Computed values

Y2ScAlN4 (Cm, #8) by PBE → V/N 15.2 Å3/atom
Na4MoWO8 (F-43m) by r2SCAN → V/N 13.4 Å3/atom
cuprous aluminate (CuAlO2) (Pna2_1, #33) by MACE-MPA-0 (machine-learned potential) → V/N 11.4 Å3/atom [lab value: CuAlO2 (R-3m): volume 10.04 Å³/atom (diffraction)]
Hf2TiZrO8 (P-42m, #111) by PBEsol → V/N 10.7 Å3/atom
NaCl-type sodium bromide by LDA → V/N 24.1 Å3/atom [lab value: volume 26.65 Å³/atom (305 K, diffraction)]
ordered GaP0.8As0.2 (Cm, #8) by PBEsol → V/N 20.6 Å3/atom
Mg2CdZnO4 (P4/mmm, #123) by PBE+U → V/N 10.9 Å3/atom
SiSn (F-43m) by GFN1-xTB (tight binding) → V/N 27.4 Å3/atom
delafossite EuCuO2 by PBE → V/N 16.9 Å3/atom [lab value: volume 16.23 Å³/atom (diffraction)]
SnGeBi4Te8 (Cm, #8) by PBE+D3(BJ) → V/N 32.5 Å3/atom
CoMn (Pm-3m, #221) by PBEsol → V/N 11.1 Å3/atom
gallium antimonide (GaSb) by r2SCAN+D4 → V/N 28.5 Å3/atom